{"compound": "Zn4BeS5", "space_group": "No. 82", "method": "r2SCAN+rVV10", "bulk modulus [GPa]": 85}
{"compound": "Ga2Si2O7", "space_group": "P-1", "method": "r²SCAN", "bulk modulus [GPa]": 137}
{"compound": "AgSb4Se7", "space_group": "No. 164", "method": "r2SCAN+rVV10", "bulk modulus [GPa]": 39}
{"compound": "ZrRh3Ge2", "space_group": "No. 11", "method": "r²SCAN", "bulk modulus [GPa]": 194}
{"compound": "Co2Al", "space_group": "P4/mmm", "method": "r²SCAN", "bulk modulus [GPa]": 183}
{"compound": "GeAs", "space_group": "R3m", "method": "r²SCAN", "bulk modulus [GPa]": 27}
{"compound": "YCr2B6", "space_group": "No. 71", "system": "spin-unpolarized", "method": "r²SCAN", "bulk modulus [GPa]": 244}
{"compound": "ordered Hg0.4Cd0.6Se0.2S0.8", "space_group": "No. 119", "method": "r²SCAN", "bulk modulus [GPa]": 58}
{"compound": "Ca3Pt4Ge4", "space_group": "Immm", "method": "r²SCAN", "bulk modulus [GPa]": 113}
{"compound": "CaCdZn2Te4", "space_group": "No. 121", "method": "r2SCAN+rVV10", "bulk modulus [GPa]": 41}
{"compound": "FeCo4Al", "space_group": "No. 12", "method": "r²SCAN", "bulk modulus [GPa]": 180}
{"compound": "xenotime YPO4", "space_group": "I41/amd", "experiment": "bulk modulus 149 GPa (zircon, 300 K, synchrotron powder XRD)", "method": "r²SCAN", "bulk modulus [GPa]": 149}
{"compound": "Ba4Ir3O10", "space_group": "No. 64", "method": "r²SCAN", "bulk modulus [GPa]": 108}
{"compound": "Na2BaTa2O7", "space_group": "No. 139", "method": "r²SCAN", "bulk modulus [GPa]": 127}
{"compound": "FePt2", "space_group": "No. 139", "method": "r²SCAN", "bulk modulus [GPa]": 234}
{"compound": "Hf2CoIn", "space_group": "No. 225", "method": "r²SCAN", "bulk modulus [GPa]": 131}
{"compound": "SnSb2Te3", "space_group": "P-3m1", "method": "r2SCAN+rVV10", "bulk modulus [GPa]": 35}
{"compound": "Ti6Ga2C", "space_group": "No. 164", "method": "r²SCAN", "bulk modulus [GPa]": 132}
{"compound": "Pt2Sc2O7", "space_group": "No. 227", "method": "r²SCAN", "bulk modulus [GPa]": 226}
{"compound": "Zn3MnFe8O16", "space_group": "No. 115", "method": "r2SCAN+U", "bulk modulus [GPa]": 181}
{"compound": "RbSnS3", "space_group": "P-1", "method": "r2SCAN+rVV10", "bulk modulus [GPa]": 21}
{"compound": "PbFe2(AsO4)2(OH)2", "space_group": "No. 12", "method": "r2SCAN+U", "bulk modulus [GPa]": 95}
{"compound": "In2GeS", "space_group": "I-42d", "method": "r²SCAN", "bulk modulus [GPa]": 52}
{"compound": "ThTe", "space_group": "No. 221", "experiment": "bulk modulus 102 GPa (high-pressure X-ray diffraction)", "method": "r²SCAN", "bulk modulus [GPa]": 87}
{"compound": "TiNbC2", "space_group": "No. 166", "method": "r²SCAN", "bulk modulus [GPa]": 287}
{"compound": "YMn4B4", "space_group": "P2/c", "method": "r²SCAN", "bulk modulus [GPa]": 159}
{"compound": "Sr6YAl(BO3)6", "space_group": "No. 148", "method": "r²SCAN", "bulk modulus [GPa]": 93}
{"compound": "Cs2Te", "space_group": "No. 225", "method": "r2SCAN+rVV10", "bulk modulus [GPa]": 12}
{"compound": "CeYRh4", "space_group": "No. 216", "method": "r²SCAN", "bulk modulus [GPa]": 167}
{"compound": "Pt4Si", "space_group": "No. 129", "method": "r²SCAN", "bulk modulus [GPa]": 242}
{"compound": "scheelite-type BaMoO4", "space_group": "I41/a", "experiment": "bulk modulus 56 GPa (scheelite, high-pressure synchrotron powder X-ray diffraction)", "method": "r2SCAN+U", "bulk modulus [GPa]": 63}
{"compound": "BaCrN2", "space_group": "No. 122", "method": "r²SCAN", "bulk modulus [GPa]": 112}